β-Cu2V2O7: calculated and measured properties

Thermal expansion at 300 K
- expt.: -3.7 10⁻⁶/K (295 to 723 K, high-temperature X-ray diffraction)
- calculated, r2SCAN, quasi-harmonic to first order: 2.9 10⁻⁶/K
- calculated, r2SCAN: 2.5 10⁻⁶/K

Density
- expt.: 3.869 g/cm³ (β (ziesite), calculated from X-ray cell)
- expt.: 3.86 g/cm³ (β (ziesite), measured specific gravity, synthetic)
- calculated, r2SCAN: 3.87 g/cm³
- calculated, r2SCAN+U: 3.85 g/cm³
- calculated, r2SCAN+U+rVV10: 3.92 g/cm³

Band gap
- expt.: 2.22 eV (powder, diffuse reflectance)
- calculated, r2SCAN: 1.37 eV
- calculated, r2SCAN+U+rVV10: 2.09 eV
- calculated, r2SCAN+U: 2.12 eV
- calculated, HSE06: 3.57 eV

Volume
- expt.: 13.30 Å³/atom (diffraction)
- calculated, r2SCAN+U: 13.35 Å³/atom
- calculated, r2SCAN+U+rVV10: 13.15 Å³/atom
- calculated, r2SCAN: 13.29 Å³/atom

Bulk modulus
- expt.: 53.9 GPa (single crystal, single-crystal X-ray diffraction in helium)
- calculated, r2SCAN+U: 84 GPa
- calculated, r2SCAN: 80 GPa
- calculated, r2SCAN+U+rVV10: 84 GPa